First-principles data

formula & symmetry & case & measured & functional & remark & result \\
\hline
grattarolaite (Fe3PO7) & R3m & - & ordered moment 4.14 μB (rhombohedral, for Fe, neutron powder diffraction) & HSEsol & not the ground state & maximum site-projected spin moment 3.946 Bohr magnetons \\
wurtzite SiGe & P6$_{3}$mc, #186 & (0001) biaxial strain, ε = +1.2% & - & r²SCAN & - & strain energy E$_{s}$ 3.870 meV per atom; mean in-plane stress σ$_{∥}$ (positive = tensile) 2.510 GPa \\